Computed values

crystal  symmetry  case  method  result  experiment
B2 NiSi  Pm-3m  -  GGA-PBE  volume 11.4 Å³ per atom  NiSi (Pnma): volume = 12.10 Å³/atom (diffraction)
Co3Ir  Pmm2  +1% biaxial strain in the (001) plane  SevenNet-0 (machine-learned potential)  energy relative to the unstrained cell 1.640 meV/atom; mean in-plane stress, positive in tension 2.253 GPa  -
Pb2RuZrO6  I4/m  -  MACE-MPA-0 (machine-learned potential)  volume 13.7 Å³ per atom  -
OsSbS  P21/c  -  GGA-PBEsol  density 10.37 g/cm³; mean distance to the nearest neighbour 2.420 Å; lattice constant a 6.212 Å; lattice constant b 6.133 Å; lattice constant c 6.220 Å; β of the conventional cell 111.6 °  density = 10.35 g/cm³ (arsenopyrite type, 298 K, X-ray density)